First-principles data

HSE06 hybrid DFT predicts that LiBiTe2 (R-3m) has an average volume per atom of 29.3 Å³ per atom.
r²SCAN+rVV10 gives the (01-16) surface plane of NaGa3SnP4 (#156) (remark: may be polar) a surface energy γ of 0.93 J/m2.
HSE06 hybrid DFT predicts that KBaPb2Hf2TiTaS12 (#2) has a computed band gap of 1.56 eV.
HSE06 hybrid DFT predicts that Na2NiC4 (C2/m) has a net magnetization of 0.00 μ_B/atom.
DD-r²SCANH gives LiBe2AlS4 (#82) an offset of the lowest direct gap above the band gap computed with DD-r²SCANH of 0.00 eV.
HSE06 hybrid DFT predicts that Ag2BiZn2AlTe2O12 (#142) has a computed E_g (direct) of 2.75 eV.
r2SCAN meta-GGA gives the (100) surface plane of BaTaO3 (#221) (another cut) a work function Φ of 1.91 eV.
r²SCAN+U gives Bi3Ni2MnO3(PO4)3 (P-1) an E_form of -2.03 eV atom⁻¹.
HSE06+D3 predicts that As2Se3 (#166) has an E_form of -0.10 eV atom⁻¹. Experiment gives As2Se3 (P21/c) a formation enthalpy of -85.9 kJ/mol, or -0.178 eV per atom (at 298 K, by fluorine combustion calorimetry).
r2SCAN meta-GGA predicts that TlGa3Al4I16 (#1) has a net magnetization of 0.00 μ_B/atom.
linear response in r²SCAN predicts that Zr2Si (#140) has a r2SCAN e-ph coupling parameter λ (incl. SOC correction, if any) of 0.23.
HSE06 hybrid DFT predicts that Ra2AuP (Fm-3m) has a net magnetization of 0.00 μ_B/atom.